Simulation summary

Q: What does vdW-DF3-opt1 give for InAl4NAs4 (R3m)?
A: The formation energy from the elements is -0.36 eV atom⁻¹.

Q: What does HSE06 give for In2YSi2 (I4/mmm) (on the lattice of Mg2YSi2)?
A: The mean density of states in a window of roughly ±0.2 eV centred on EF is 0.469 states/eV per atom.

Task: estimate the r2SCAN result for BeZnGe2As4 (I-42m).
Answer: cell volume per atom 21.1 Å³ per atom

Task: estimate the SevenNet-0 (machine-learned potential) result for SrMgSn3 (I-4m2) (remark: without LO-TO splitting).
Answer: highest phonon wavenumber at q = 0 (without LO–TO splitting) 173 1/cm

Q: What does vdW-DF3-opt1 give for CsLiCu2Br4 (I222) (-0.5% uniaxial strain along [100])?
A: The cell volume per atom is 29.7 Å³ per atom.

Q: What does r2SCAN give for scheelite-type scandium orthovanadate (+2% biaxial strain in the (110) plane)?
A: The cell volume per atom is 10.6 Å³ per atom.
Experiment gives unstrained ScVO4 (I41/amd) a volume of 11.72 Å³/atom (diffraction).

Task: estimate the SCAN0 result for Ca3SiO (Imma) (-1% biaxial strain in the (001) plane).
Answer: calculated band gap 1.24 eV
As measured, unstrained Ca3SiO (Imma) has a band gap of 0.87 eV (powder, diffuse reflectance).

Q: What does PBEsol give for Ba2MgCdZn2Se6 (C2/m) (remark: doubtful)?
A: The direction-averaged hole mass mh (harmonic mean) is 0.460 m₀.

Task: estimate the HSE06 result for BaCuSb (Cmcm).
Answer: cell volume per atom 29.4 Å³ per atom

Task: estimate the PBEsol+DMFT result for Hf3NbGa2N2 (P3m1).
Answer: calculated band gap 0.00 eV

Task: estimate the r2SCAN+rVV10 result for Ti2N2Se (P-3m1).
Answer: mean density of states in a window of roughly ±0.2 eV centred on EF 0.127 states/eV per atom

Q: What does PBEsol give for MgYPd4 (F-43m)?
A: The formation energy from the elements is -0.70 eV atom⁻¹.

Task: estimate the r2SCAN+rVV10 result for Ba2RhPd (R3m) (+0.75% uniaxial strain along [1-100]).
Answer: cell volume per atom 36.9 Å³ per atom

Q: What does MS-PBEl give for Pt5AlSn (P4/mmm)?
A: The cell volume per atom is 16.4 Å³ per atom.

Q: What does r2SCAN+D3(BJ) give for tetradymite-type Bi2Te2Se (R-3m) (+3% uniaxial strain along [1-100], other dimensions held)?
A: The strain energy is 6.683 meV atom⁻¹ and the axial stress under uniaxial loading (tensile positive) is 2.116 GPa.

Q: What does GFN1-xTB (tight binding) give for AgCl3 (R-3m) (remark: without LO-TO splitting)?
A: The highest phonon wavenumber at q = 0 (without LO–TO splitting) is 329 1/cm.

Task: estimate the PBEsol result for AgCNS (Pnnm) (+1.5% biaxial strain in the (001) plane, other dimensions held) (remark: without LO-TO splitting).
Answer: highest phonon wavenumber at q = 0 (without LO–TO splitting) 2148 1/cm
In the lab, unstrained AgCNS (C2/c) shows a highest zone-centre phonon of 2150 cm⁻¹ (powder, Raman).

Task: estimate the HSE06 result for InGaPSb (Pmm2).
Answer: calculated minimum direct band gap 0.343 eV

Q: What does rVV10 give for LaHI2 (P63/mmc)?
A: The cell volume per atom is 30.2 Å³ per atom.

Task: estimate the r2SCAN+D3(BJ)-ATM result for Sn3GeO8 (P-4m2) (+1% biaxial strain in the (110) plane).
Answer: total (electronic + ionic) dielectric constant 14.2

Q: What does r2SCAN+SOC give for Hf5TiSn2 (I4/mmm)?
A: The calculated band gap is 0.00 eV.

Q: What does M11-L give for NaAgCl6 (R-3) (remark: doubtful: the gap is so narrow that the bands may be inverted)?
A: The electron band mass is 2.97 m₀.

Task: estimate the HSE06 result for Cs2K2OAt2 (I4/mmm).
Answer: formation energy from the elements -1.47 eV atom⁻¹

Q: What does r2SCAN give for Ta3NbNi2 (Fmm2)?
A: The mean density of states in a window of roughly ±0.2 eV centred on EF is 0.925 states/eV per atom.

Task: estimate the HSE06 result for Mg4NiRh (Cmmm) (-3% biaxial strain in the (010) plane, other dimensions held).
Answer: calculated band gap 0.00 eV

Task: estimate the PET-OMAD-S (machine-learned potential) result for Li3BrICl (Cc) (-1.5% biaxial strain in the (100) plane).
Answer: strain energy 1.217 meV atom⁻¹ and average in-plane normal stress (+ tensile, − compressive) -0.536 GPa

Q: What does PBEsol give for Ba2SrH3O3Br3 (R3)?
A: The cell volume per atom is 20.4 Å³ per atom.

Task: estimate the MS1 result for NbRuN2 (Pmc21) (remark: doubtful: it includes the strain energy of another functional's geometry).
Answer: formation energy from the elements -0.23 eV atom⁻¹

Q: What does PET-OMAD-S (machine-learned potential) give for Pt3B (P6322)?
A: The Hill-averaged shear modulus GH is 22.14 GPa, the modulus of elasticity (Hill average) is 64.45 GPa, the elastic stiffness coefficient c11 is 275.6 GPa, the elastic stiffness coefficient c12 is 256.0 GPa, the elastic stiffness coefficient c13 is 217.5 GPa and the elastic stiffness coefficient c33 is 255.5 GPa.

Q: What does optB88-vdW give for Ag3ZnIn2 (P4/mmm) (on the lattice of Mg3ZnIn2)?
A: The calculated band gap is 0.00 eV.

Task: estimate the HSE12s result for Sn2SSe2Te (P3m1).
Answer: mean density of states in a window of roughly ±0.2 eV centred on EF 0.139 states/eV per atom

Q: What does HSE06 give for CaNiZnAl2 (I4mm)?
A: The calculated band gap is 0.00 eV.